DFT results

| Formula | Space group | experiment | Functional | Result |
|---|---|---|---|---|
| lutetium orthoaluminate (LuAlO3) | Ia-3 | - | DFT-HSE06 | calculated band-gap energy 6.2 eV |
| Ba3Si2O7 | C2/m | - | DFT-HSE06 | calculated minimum vertical gap between the valence and conduction bands 5.98 eV; mass density 5.03 g/cm³; energy above the convex hull of competing phases 71 meV per atom |
| ScGa(BO3)2 | R-3 | - | DFT-HSE06 | calculated minimum vertical gap between the valence and conduction bands 6.67 eV |
| TlAg2AsS4 | I-42m | - | r2SCAN+rVV10 | average volume per atom 23 Å³/atom |
| Rb3AlF6 | Fm-3m | - | DFT-r2SCAN | ε_elec from r2SCAN 2.00 |
| KPS3 | R3m | - | r2SCAN+rVV10 | formation energy per atom -0.7 eV/atom |
| Na2ZnSn2S6 (sodium zinc tin sulfide) | C2 | Na2ZnSn2S6 (Fdd2): volume 25.28 Å³/atom (293 K, diffraction) | r2SCAN+rVV10 | average volume per atom 25 Å³/atom |
| CsCa4P3 (cesium calcium phosphide) | P4/mmm | - | HSEsol | calculated band-gap energy 1.3 eV |
| Nb2Co2GaSb (niobium cobalt gallium antimonide) | I-42d | - | r2SCAN+rVV10 | magnetic moment 0.0 μB/atom |
| CsCdAuTe2 (cesium cadmium gold telluride) | Cmme | - | r2SCAN+rVV10 | shear modulus μ 8 GPa; Young's modulus E 20 GPa |
| RbLi3BeO3 (rubidium lithium beryllium oxide) | P2_1 | - | DFT-HSE06 | calculated band-gap energy 6.1 eV |
| tin difluoride (SnF2) | Fdd2 | - | HSE06+D3 | magnetic moment 0.0 μB/atom |
| Mg4VO5 (magnesium vanadium oxide) | Immm | - | DFT-r2SCAN | shear modulus μ 130 GPa; Young's modulus E 311 GPa |
| ThAsTe | I4/mmm | - | r2SCAN+rVV10 | compression modulus 81 GPa |
| Rb2NiO2 (rubidium nickel oxide) | I4/mmm | volume 22.82 Å³/atom (diffraction) | DFT-r2SCAN | average volume per atom 23 Å³/atom |
| ordered In0.5Al0.5P | I-42d | - | r2SCAN+rVV10 | mass density 3.72 g/cm³; energy above the convex hull of competing phases -2 meV per atom; cohesive energy 3.91 eV/atom |